Calculations on In6GaAlN8 [Pm] (at 12 GPa) with PET-MAD-S 1.6 (machine-learned potential) yield a volume of 13.4 Å³/atom.
With DFT (PBEsol), we obtain for monoclinic Ge2HfN4 [P21/m, No. 11] a volume of 13.6 Å³/atom.
Calculations on monoclinic ordered Sn0.3125Si0.6875 [Pm, No. 6] with PET-MAD-S 1.6 (machine-learned potential) yield a volume of 24.3 Å³/atom.
Calculations on zinc blende ZnS with Stillinger-Weber (force field) yield a volume of 19.7 Å³/atom. In experiments on it, the volume is 19.09 Å³/atom (diffraction).